zirconium triiodide (No. 59) by rev-vdW-DF2 → formation energy -1.0 eV per atom [measured: ZrI3 (phase not stated): formation enthalpy = -397.48 kJ/mol (298 K)]
Heusler Co2TiSn (No. 225) by r²SCANh → Co spin magnetic moment m_s 1.45 μ_B, Ti spin magnetic moment m_s 0.47 μ_B [measured: ordered moment = 1.03 μB (for Co, Moment per Co)]
B1 cesium fluoride by B3LYP → calculated minimum direct band gap 7.64 eV
bismuth tantalate (No. 52) by HSE06+D3 → calculated bandgap energy 4.5 eV [measured: BiTaO4 (phase not stated): band gap = 2.6 eV]
half-Heusler LuPtBi (No. 216) by r²SCANh → formation energy -1.2 eV per atom
alpha-gallium fluoride by vdW-DF-cx → calculated minimum direct band gap 5.09 eV [measured: band gap = 9.8 eV]
KAsSe2 (No. 9), structure relaxed with r2SCAN+rVV10 by DD-RSH-CAM with spin-orbit coupling → calculated bandgap energy 2.8 eV
FeB-type titanium monosilicide (No. 62) by PBEsol → a-axis lattice constant 6.457 Å, b 3.620 Å, c-axis lattice parameter 4.964 Å [measured: a = 6.55, b = 3.64, c = 4.99 Å (published cell of synthetic TiSi, on the paper's own axes)]
T′-neodymium cuprate by r²SCAN+D3 (remark: the highest polar mode's) → ν_TO(Γ) 517 1/cm
austenitic Ni2MnGa by vdW-DF-cx → formation energy -0.3 eV per atom [measured: formation enthalpy = -119 kJ/mol (give or take 0.04, by high-temperature direct reaction calorimetry)]
cerium(III) oxide (No. 164) by HSE06 → Ce spin magnetic moment m_s 0.92 μ_B
zirconium tin carbide MAX phase (No. 194) by revPBE+D3 → a-axis lattice constant 3.318 Å, c-axis lattice parameter 14.574 Å [measured: a = 3.36, c = 14.6 Å]
Na2ZnGe2S6 (No. 9) by r²SCAN+D4 → formation energy -0.8 eV per atom
Rh2VSn (No. 139) by MACE-MPA-0 (a learned potential that was trained on PBE), at its own relaxed structure and not DFT's → formation energy -0.4 eV per atom
L12 FePt3 (Pm-3m) by PBE+D3 → Fe spin magnetic moment m_s 3.26 μ_B, Pt spin magnetic moment m_s 0.00 μ_B [measured: ordered moment = 3.3 μB (Cu3Au type, for Fe, 0 K, saturation moment)]
cubic zirconium carbide by rev-vdW-DF2 → atomic volume 13 Å³/atom [measured: volume = 12.98 Å³/atom (298 K, diffraction)]
ThSi2-type barium digermanide (No. 141) by vdW-DF3-opt2 → atomic volume 28 Å³/atom [measured: volume = 27.76 Å³/atom (diffraction)]
smithsonite (zinc carbonate) by vdW-DF-cx, Reuss's bound, as under hydrostatic pressure → bulk modulus 124 GPa [measured: bulk modulus = 124 GPa]
NaVSi2O6 (No. 15) by r²SCAN+rVV10 → crystal cohesive energy 6.16 eV per atom
CsAg5Te3 (P42/mnm) by r²SCAN-L → calculated minimum direct band gap 0.21 eV
CsYHgSe3 (No. 63) by revPBE+D3 → calculated minimum direct band gap 1.50 eV [measured: band gap = 2.54 eV (orthorhombic, single crystal, (001) face, measured on (001) crystal face)]
Ni2TaAl (No. 225) by revPBE+D3 → formation energy -0.5 eV per atom
chalcopyrite copper indium telluride, structure relaxed with r2SCAN+rVV10 by PBEsol-1/2 → calculated minimum direct band gap 0.97 eV [measured: band gap = 0.95 eV (chalcopyrite, 298 K)]
NaCrSi2O6 (C2/c) by B3LYP → calculated bandgap energy 4.9 eV
C15 TaV2 (Fd-3m) by B3LYP → Ta spin magnetic moment m_s 0.04 μ_B, V spin magnetic moment m_s 0.07 μ_B
Tl2CdSnSe4 (No. 121) by LDA → a-axis lattice constant 7.848 Å, c-axis lattice parameter 6.724 Å [measured: a = 8.049, c = 6.857 Å (polycrystal, powder X-ray diffraction)]
1T-TiS2 (P-3m1) by HSE06 → calculated bandgap energy 0.7 eV [measured: band gap = 0.3 eV (CdI2 type, single crystal)]
δ3-molybdenum mononitride by r²SCAN+rVV10 → Mo spin magnetic moment m_s 0.00 μ_B
ErBiW2O9 (No. 62) by r2SCAN → atomic volume 14 Å³/atom [measured: volume = 13.79 Å³/atom (293 K, diffraction)]
vacancy-ordered double perovskite cesium hexabromostannate (No. 225) by PBE+D3 → atomic volume 36 Å³/atom
tetragonal Nb5Ge3 by r2SCAN → atomic volume 17 Å³/atom
matlockite-type barium fluorochloride (No. 129) by vdW-DF-cx → bulk modulus 47 GPa [measured: bulk modulus = 62 GPa]